SCAN run on zircon-type VHoO4 finished: energy of formation = -3.32 eV per atom
HSE06+D3 run on orthorhombic GaNdO3 finished: energy of formation = -2.88 eV per atom
DFT-LDA run on Sn3Lu5 [#193] finished: energy of formation = -0.71 eV per atom
r2SCAN0 run on AlCl3 [#12] finished: energy of formation = -1.82 eV per atom [experiment: formation enthalpy = -704 kJ/mol (298 K)]
RPBE run on B19 PtTi [#51] finished: energy of formation = -0.91 eV per atom
vdW-DF2 run on AlCe3 [#194] finished: energy of formation = -0.21 eV per atom [experiment: formation enthalpy = -108 kJ/mol (powder, 300 K, direct isoperibol calorimetry)]
DFT (PBEsol) run on double perovskite TaYSr2O6 finished: energy of formation = -3.26 eV per atom
revPBE+D3 run on PdSe [#135] finished: energy of formation = -0.27 eV per atom
optB86b-vdW run on B20 AlPt [#198] finished: energy of formation = -1.04 eV per atom [experiment: formation enthalpy = -199.9 kJ/mol, or -1.036 eV/atom (quoted from the de Boer and Pretorius compilations)]
DFT (PBEsol) run on Zn3In2S6 [P3m1] finished: energy of formation = -0.65 eV per atom
PBE+D3 run on LiCrGe2O6 [P21/c] finished: energy of formation = -1.84 eV per atom
PBE+D3 run on Sc2ZnS4 thiospinel finished: energy of formation = -1.67 eV per atom